Simulation summary

formula	space group	system	theory	result	experiment
orthorhombic SrCaCdAsSb	#36	-	DFT-HSE06	a-axis length 4.521 Å; unit cell dimension b 17.20 Å; cell length c 7.630 Å; crystallographic density Dx 4.889 g/cm³; average distance from each atom to its closest neighbor 2.886 Å; shortest Sb–neighbor distance in the first coordination shell 2.942 Å	-
MoSi2-type Ti2Pd	I4/mmm	-	rMS-RPBEl	cell volume per atom 16 A^3/atom	volume = 16.00 Å³/atom (diffraction)
tetragonal BaSnN2	#122	-	DFT-PBEsol	average ε∞ 6.984; direction-averaged n(0) 2.643	-
TiTaCu	P4/nmm	at 6 GPa	DFT-r2SCAN	minimum optical phonon frequency ω_min at the Γ point (imaginary modes negative) 105.3 cm⁻¹	-